{"compound": "ordered Cs0.5Rb0.5I(11-20) surface", "space_group": "R-3m", "system": "8.1 Å thick layer", "method": "HSE06@PBE", "calculated smallest direct gap [eV]": 4.086}
{"compound": "ScGaS3", "space_group": "P3m1", "system": "sheet, thickness 1 layer", "method": "PBE", "remark": "doubtful", "ionization potential [eV]": 7.00}
{"compound": "Na2Ag3Cl5(010) surface", "space_group": "C2/m", "system": "7.9 Å thick layer", "method": "PBEsol", "surface energy [J/m2]": 0.29}
{"compound": "Pt (platinum)", "space_group": "Fm-3m", "system": "Co(Pt) defect, 1 of 27 replaced", "method": "LDA", "density of states within about 0.4 eV of the Fermi level [states/eV per atom]": 1.524, "spin polarisation near the Fermi level [%]": -8.37, "net spin moment of the cell [μB]": 3.447, "largest spin moment on one atom [μB]": 2.057}
{"compound": "orthorhombic germanium monosulfide", "method": "PBE0@PBE", "calculated band gap [eV]": 2.36, "lab value": "band gap = 1.7 eV (approximate value)"}
{"compound": "antifluorite sodium telluride", "system": "neutral Li(i) defect, supercell of 24 atoms, under tellurium-rich conditions", "method": "PBEsol", "formation energy [eV]": 0.73}
{"compound": "ZrTiCS(11-20) surface", "space_group": "R3m", "system": "5.0 Å thick layer", "method": "PBE", "mean distance to the nearest neighbour [Å]": 2.250, "distance between the film's outermost nuclei [Å]": 3.866, "shortest distance between two atoms [Å]": 2.096}
{"compound": "ZrTiO4", "space_group": "Cmmm", "method": "AM05", "calculated band gap [eV]": 2.08, "lab value": "ZrTiO4 (alloy, Pbcn): band gap = 3.65 eV (diffuse reflectance at room temperature)"}